- orthorhombic CO2 (carbon dioxide) [Cmce], pressure: 1 GPa: LDA (remark: without LO-TO splitting) ω_max(Γ) 2396 cm-1; vs expt.: CO2 (alpha-CO2 (cubic), Pa-3): highest zone-centre phonon = 2344 cm⁻¹ (film, 65 K, infrared transmission spectroscopy)
- monoclinic C10H10F4N2Pt [C2/m]: rVV10 theoretical energy band gap 0.39 eV
- cubic AlIrNbLi [F-43m]: HSE ΔHf -0.83 eV/atom
- In4NPAs2 [P3m1], at 4 GPa: GGA-PBEsol density of states within about 0.2 eV of the Fermi energy 0.103 states/eV per atom
- tetragonal PtCoBa2N [P4/mmm], pressure: 4 GPa: LDA total magnetic moment per atom 0.00 μB/atom
- orthorhombic Pt3Cu3Rh2 [C222]: r²SCAN+SOC ΔHf -0.05 eV/atom
- trigonal Hg5SrP4 [P-3m1]: MACE-MPA-0 (machine-learned potential) volume per atom 24.6 Å³/atom
- trigonal WVS2Se2 [P-3m1]: PBEsol+DMFT maximum PM-phase persistent d-shell moment 0.529 Bohr magnetons, largest instantaneous d-shell magnetic moment 1.845 Bohr magnetons, quasiparticle mass enhancement 1/Z 1.520